La$_2$IrGa$_8$ [No. 123], 193Ir Mössbauer parameters / r²SCAN / Ir Mössbauer isomer shift with respect to iridium metal -0.04 mm/s
NaAg2InBr6 [R3] / r2SCAN+rVV10 shifted to the HSE06 gap / theoretical onset–gap separation (E$_{onset}$ − E$_{gap}$) 0.60 eV / direct absorption edge (α = 10 μm⁻¹) 3.82 eV / direct optical absorption coefficient α at λ = 589 nm 0.00 per μm / photovoltaic efficiency limit of a 0.5 μm film from direct optical transitions 4.8 %
CrFePt2 [I-4m2] / r²SCAN / theoretical VBM–CBM gap 0.00 eV
Ag$_6$Zn$_2$Al [No. 15] / r²SCAN / intraband plasma frequency 7.05 eV / Fermi velocity v$_F$ (rms) 11.6 ×10⁵ m/s / electrical resistivity times electron MFP 11.9 ×10⁻¹⁶ Ω m² / ω$_p$,min 6.75 eV / ω$_p$,max 7.50 eV / electrical resistivity times electron mean free path (ρ·λ) for transport along the best axis 10.5 ×10⁻¹⁶ Ω m²
V$_6$Mo$_5$Fe [No. 71] / r²SCAN / d ln M/d ln V 5.39 / K 214 GPa
CoGaO$_3$ [No. 148] / r2SCAN+U / nearest-neighbour bond length d(Ga–O) 1.90 Å / nearest-neighbour bond length d(Co–O) 1.91 Å
NH4InBr3 [P-1] / r2SCAN+rVV10 / cell volume per atom 20.7 Å^3/atom
zircon-type thulium vanadate / HSE06 (remark: 4f levels left out) / theoretical smallest direct gap 4.47 eV; vs expt.: band gap = 3.7 eV (optical measurement)
Tl$_3$Fe$_2$S$_4$ [No. 62] / r²SCAN / formation enthalpy -0.56 eV atom⁻¹
BaAuCrTe$_3$ [No. 11] / r2SCAN+rVV10 / net spin moment 0.00 μ_B/atom
BaNd$_2$PtO$_5$ [No. 127] / r2SCAN shifted to the HSE06 gap / n$_∞$ 2.22 / optical permittivity ε$_{opt}$ 4.92 / 589 nm refractive index 2.28 / long-wavelength birefringence 0.034 / birefringence (λ = 589 nm) 0.042 / V$_d$ 25
LaCu$_2$GaP [No. 107] / r²SCAN / formation enthalpy -0.70 eV atom⁻¹
Na2U2SiO8F2 [I41/amd] / r²SCAN / shear elastic modulus 28.1 GPa / elastic modulus 75.3 GPa / negative ratio of transverse to axial strain 0.34 / density ρ 5.33 g/cm³ / K 77.2 GPa / Ranganathan–Ostoja-Starzewski anisotropy index 3.5
C$_{12}$H$_{32}$Br$_2$CoO$_{10}$ [No. 2] / r2SCAN+rVV10 / DOS effective mass m$_d$* of the conduction band 18 m0 / effective density of states in the conduction band at 300 K 1.9e+21 per cm³ / CB1–CB2 separation within the CBM spin channel 1.21 eV / hole density-of-states effective mass 15 m0 / effective density of states in the valence band at 300 K 1.5e+21 per cm³ / energy offset ΔE to the next same-spin valence band 0.03 eV
Tl2Ag2ThS4 [C2/m] / r2SCAN+rVV10 / hull distance 3 meV/atom / cohesive energy per atom 4.27 eV atom⁻¹ / density ρ 7.35 g/cm³ / formation energy with SOC -0.930 eV atom⁻¹
MgPt$_6$Cu [No. 225] / r²SCAN / n(Pt 5d) per atom summed over filled states 9.0 / centre of gravity of the occupied Pt 5d states with respect to the Fermi energy -3.42 eV / n(Cu 3d) per atom summed over filled states 9.7 / centre of gravity of the occupied Cu 3d states with respect to the Fermi energy -2.30 eV
CsRbTcI6 [P312] / r2SCAN+rVV10 / DOS effective mass m$_d$* of the conduction band 11 m0 / effective density of states in the conduction band at 300 K 8.7e+20 per cm³ / CB1–CB2 separation within the CBM spin channel 0.00 eV / effective hole mass 29 m0 / hole density-of-states effective mass 17 m0 / effective density of states in the valence band at 300 K 1.8e+21 per cm³
Sr$_2$Ag$_5$Al$_5$ [No. 38] / r²SCAN / formation enthalpy -0.29 eV atom⁻¹
La4BiNS2 [Cmcm] / r2SCAN+rVV10 / imaginary part of the interband dielectric function at 3 eV 7.7 / imaginary part of the interband dielectric function at 5 eV 6.1
Si(NH$_2$)$_2$F$_2$ [No. 12] / r2SCAN+rVV10 shifted to the HSE06 gap / direct absorption edge (α = 1 μm⁻¹) 7.86 eV / theoretical onset–gap separation (E$_{onset}$ − E$_{gap}$) 0.36 eV / direct absorption edge (α = 10 μm⁻¹) 9.28 eV / direct optical absorption coefficient α at λ = 589 nm 0.00 per μm / photovoltaic efficiency limit of a 0.5 μm film from direct optical transitions 0.0 %
Ba5SrS6 [C2/m] / r2SCAN+rVV10 / n(Ba 5p) per atom summed over filled states 6.0 / centroid of the occupied Ba 5p PDOS (E$_{VBM}$ = 0) -11.50 eV / n(S 3p) per atom summed over filled states 5.5 / centroid of the occupied S 3p PDOS (E$_{VBM}$ = 0) -0.79 eV
CaAuAl [No. 129] / r²SCAN / colour parameter L* 81 / a* value -1 / b* -5 / C* value in CIELAB color space 5
Hf5C4O [C2/m] / r²SCAN / second-order elastic constant C$_{46}$ -2.1 GPa
Li$_2$IrGa [No. 216] / r²SCAN / real dielectric function ε$_1$(633 nm) -9.6 / imaginary dielectric function ε$_2$(633 nm) 16
VMn$_2$As [No. 225] / r²SCAN / D(E$_F$) 0.89 per eV per atom
PtTeS [No. 156] / r2SCAN+rVV10 / real dielectric function ε$_1$(633 nm) 6.6 / imaginary dielectric function ε$_2$(633 nm) 25
Ni$_2$RhSi$_4$ [No. 166] / r²SCAN (remark: metallic, and in good metals electrons carry most of the heat) / B/G 2.49 / longitudinal sound velocity 6.81 km/s / S-wave velocity V$_S$ 3.49 km/s / Debye sound velocity v$_D$ 3.91 km/s / Θ$_D$ 490 K / lower limit of lattice thermal conductivity 1.4 W/(m K)
SrCoF$_6$ [No. 12] / HSE06 / theoretical smallest direct gap 3.66 eV
Mg2PdAl3 [R-3m] / r²SCAN / ⟨q$_{Bader}$⟩(Mg) 1.58 e / ⟨q$_{Bader}$⟩(Pd) -2.87 e / ⟨q$_{Bader}$⟩(Al) -0.09 e
La$_3$IrAg [No. 62] / r²SCAN / cell volume per atom 29.7 Å^3/atom
La$_2$NiPd$_4$As$_3$ [No. 115] / r²SCAN / intraband plasma frequency 2.61 eV / Fermi velocity v$_F$ (rms) 3.13 ×10⁵ m/s / electrical resistivity times electron MFP 25.6 ×10⁻¹⁶ Ω m² / ω$_p$,min 1.47 eV / ω$_p$,max 3.02 eV / electrical resistivity times electron mean free path (ρ·λ) for transport along the best axis 19.4 ×10⁻¹⁶ Ω m²
Zr$_3$NiIr$_2$GaAl$_2$ [No. 38] / r²SCAN / imaginary part of the interband dielectric function at 3 eV 17 / imaginary part of the interband dielectric function at 5 eV 11